First-principles data

We ran r2SCAN on the (10-10) surface of HfRe2 (space group P63/mmc) (13.6 Å film) and found that its calculated band gap Eg is 0.00 eV. Experiment gives bulk HfRe2 (C14, P63/mmc) a band gap of 0 eV (a metal, no gap).

We ran PBEsol on Ta₂NbC₃(101̄1) (space group P6̄2m, no. 189) (7.5 Å film) and found that its calculated band gap Eg is 0.00 eV.

We ran PBE on the (100) surface of HfZrO4 (space group Cmmm) (10.3 Å film) and found that its calculated band gap Eg is 2.56 eV.

We ran PBEsol on a (110)-oriented slab of indium(III) nitride (about 8 Å thick) and found that its calculated band gap Eg is 0.00 eV.

We ran PBE on the (11-20) surface of TaMoCN (space group P-6m2) (5.4 Å film) and found that its calculated band gap Eg is 0.00 eV.

When the (100) surface of GaAl2P2N (space group Imm2) (9.0 Å film) is calculated with LDA, the calculated band gap Eg is 0.79 eV.

We ran HSE06 on ordered InP₀.₅As₀.₅ (space group Cm, no. 8) and found that its calculated band gap Eg is 0.60 eV.

When omega-phase hafnium metal(0001) (7.1 Å film) is calculated with LDA, the calculated band gap Eg is 0.00 eV. Measurements on bulk Hf (P63/mmc) find a band gap of 0 eV (a metal, no gap).